Computed values

Compound & Symmetry & System & expt. & Theory & Remark & Result \\
\hline
BaFeTeO6 & C2 & - & - & r2SCAN+U & - & crystallographic density D_x 5.15 g/cm^3; ΔE vs. competing phases 13 meV atom⁻¹ \\
scandium orthoborate & R32 & - & - & DFT (r2SCAN) & - & theoretical electronic band gap 4.07 eV \\
cubic perovskite SrIrO3 & - & - & - & DFT (r2SCAN) & - & crystallographic density D_x 8.77 g/cm^3; ΔE vs. competing phases 144 meV atom⁻¹; cohesive energy E_c 5.19 eV per atom; Fermi-level density of states 0.49 per eV per atom \\
Rb2Pb(OH)6 & R-3 & - & - & r2SCAN+rVV10 & - & formation energy per atom -1.30 eV per atom \\
LiAlSiI6Br2 & P213 & - & - & DFT (r2SCAN) & - & formation energy per atom -0.83 eV per atom \\
Ca4FeO5 & R-3m & element: Fe & - & PBEsol+U+V (U and V by linear response) & - & PBEsol+U+V band gap 3.36 eV \\
MgFe2SnS6 & P-3m1 & - & - & DFT (r2SCAN) & - & average volume per atom 21.9 Å3/atom \\
RbP2ON3 & P21 & - & - & r2SCAN+rVV10 & - & G-modulus 31 GPa; modulus of elasticity 80 GPa \\
CaCuFe2O5 & P21/m & - & - & DFT (r2SCAN) & - & theoretical electronic band gap 0.86 eV \\
Lu2SnBr8 & C2/m & - & - & optB86b-vdW & - & formation energy per atom -1.51 eV per atom \\
ordered Hf0.5Zr0.5TiAl & P-6m2 & - & - & DFT (r2SCAN) & - & crystallographic density D_x 6.34 g/cm^3; ΔE vs. competing phases 35 meV atom⁻¹; cohesive energy E_c 5.12 eV per atom; Fermi-level density of states 0.89 per eV per atom \\
BaMgSi & P213 & - & - & DFT (r2SCAN) & - & formation energy per atom -0.39 eV per atom \\
BiVO4 & P2/c & - & - & DFT-PBE & - & formation energy per atom -1.86 eV per atom \\
CaIn2As2 & P63/mmc & - & - & DFT (r2SCAN) & - & crystallographic density D_x 5.19 g/cm^3; ΔE vs. competing phases -55 meV atom⁻¹; cohesive energy E_c 3.31 eV per atom \\
LiMgP & P-43m & - & - & r2SCANh & - & theoretical minimum direct band gap 2.47 eV; crystallographic density D_x 1.90 g/cm^3; ΔE vs. competing phases 21 meV atom⁻¹ \\
ordered Ba0.5Ca0.5F2 & P4/mmm & - & - & DFT (r2SCAN) & - & total magnetic moment per atom 0.00 μ_B/atom \\
gadolinium trihydroxide & R3c & - & Gd(OH)3 (P63/m): saturation moment per atom 0.9986 μB (powder, in a saturating field, 2 K, SQUID magnetisation) & r2SCAN+rVV10 & - & total magnetic moment per atom 0.00 μ_B/atom \\
KNO3 & R3m & - & KNO3 (Pnma): cohesive energy 1804.1 kJ/mol (298 K); KNO3 (orthorhombic, Pnma): density 2.109 g/cm³ (289 K) & DFT (r2SCAN) & - & crystallographic density D_x 2.23 g/cm^3; ΔE vs. competing phases -142 meV atom⁻¹; cohesive energy E_c 3.89 eV per atom \\
Pt2InSe3 & P-3m1 & - & - & DFT (r2SCAN) & - & formation energy per atom -0.52 eV per atom \\
Li6BBiN2 & P1 & - & - & DD-r2SCANH with spin-orbit coupling & - & theoretical electronic band gap 2.17 eV \\
CrU2N3 & Immm & - & - & DFT (r2SCAN) & the magnetic order is undecided & maximum on-site magnetic moment 1.91 Bohr magnetons; μ_0M_s 0.00 T; modulus of the electron spin polarization P(E_F) 0.0 % \\
Ge2O3Cl2 & R-3 & - & - & r2SCAN+rVV10 & - & total magnetic moment per atom 0.00 μ_B/atom \\
LaNiO3 & I4/mcm & - & - & r2SCAN+U & - & formation energy per atom -2.48 eV per atom \\
CsBaNb2S6 & Cm & - & - & DFT-PBEsol & - & theoretical electronic band gap 0.00 eV \\